{"formula": "MoSeTe", "case": "two-dimensional crystal, +3% uniaxial strain along a shortest lattice vector, other dimensions held", "xc": "PBE", "strain energy [meV/atom]": 7.943, "uniaxial stress as force per unit width (positive for tension) [N/m]": 2.519}
{"formula": "In4AsN3", "sg": "P-43m", "case": "+1.5% uniaxial strain along [111]", "xc": "PBE", "mean atomic volume [Å³/atom]": 19.0}
{"formula": "MoAg", "sg": "Cmmm", "xc": "MACE-MPA-0 (machine-learned potential)", "bulk modulus B0 [GPa]": 183}
{"formula": "Al2TeSe", "sg": "R3m", "xc": "GW (G0W0 from PBE)", "calculated VBM–CBM gap [eV]": 1.57}
{"formula": "Mo3WS8", "sg": "P-6m2", "case": "+1% biaxial strain in the (0001) plane", "xc": "PBE+D3(BJ)", "out-of-plane strain ε⊥ for the (0001) orientation [%]": -0.332}
{"formula": "TaCuS3", "sg": "Pnma", "case": "+2% biaxial strain in the (001) plane, other dimensions held", "xc": "r²SCAN0", "calculated lowest direct band-gap energy E_dir [eV]": 2.170, "lab value": "unstrained TaCuS3 (Pnma): band gap = 1.24 eV (photoluminescence)"}
{"formula": "NbHfN2", "sg": "P4/mmm", "xc": "AM05", "average DOS within approximately ±0.2 eV of the Fermi level [states/eV per atom]": 0.440, "Fermi-surface average of vF [10⁵ m/s]": 8.391}
{"formula": "TaNb2C3", "sg": "Immm", "case": "-2.25% uniaxial strain along [001]", "xc": "PW91", "average DOS within approximately ±0.2 eV of the Fermi level [states/eV per atom]": 0.340}